Benchmark for HfVGe (I4/mmm)

### Lattice constant c
| source | value | notes |
|---|---|---|
| PBE | 14.42 Å | calculated |
| lab | 14.346 Å | powder X-ray diffraction |
| lab | 14.34 Å | - |

### Lattice constant a
| source | value | notes |
|---|---|---|
| PBE | 3.723 Å | calculated |
| lab | 3.725 Å | powder X-ray diffraction |